First-principles data

1. GaInO3 (space group R-3): HSE06 computed least direct gap 3.62 eV, density 6.97 g/cm³, energy above competing phases 50 meV/atom [lab value: GaInO3 (β-Ga2O3 type, C2/m): band gap = 3.3 eV (approximate)]
2. B2 RhZr: r2SCAN energy of formation -0.80 eV per atom
3. Cu41Ni10Zr12Sc2 (space group P-6): r2SCAN resistivity times mean free path 43.9 10⁻¹⁶ Ω m², resistivity times mean free path, along the best axis 30.8 10⁻¹⁶ Ω m², resistivity times mean free path, along the worst axis 55.7 10⁻¹⁶ Ω m², spin polarisation of the current, negative for the minority spin 0.0 %
4. SnTi3C (space group Pm-3m): PBEsol net moment 0.00 μB per atom
5. Zn4CuPS3 (space group P3m1): r2SCAN net moment 0.00 μB per atom
6. LiSiF5 (space group C2/c): r2SCAN+rVV10 energy of formation -3.38 eV per atom
7. Li2CdGeS4 (space group Pmn21): r2SCAN volume 21.3 Å³ per atom [lab value: volume = 21.10 Å³/atom (296 K, diffraction)]
8. tetragonal CsAuI3 (space group I4/mmm): HSE06 computed band gap 1.06 eV [lab value: band gap = 1.31 eV (mixed-valence double perovskite, direct)]
9. TlNi3N (space group Pm-3m): PBEsol net moment 0.00 μB per atom
10. Rb2Te5 (space group C2/m): r2SCAN electronic permittivity 11.82
11. NOClF2 (space group P2_1/m): r2SCAN+D4 energy of formation -0.52 eV per atom
12. YSbSe (space group P4/nmm): r2SCAN mean absorption of a small sphere in water from 700 to 1350 nm 6.3 μm² per μm³, mean absorption of a small sphere in water from 400 to 700 nm 18.8 μm² per μm³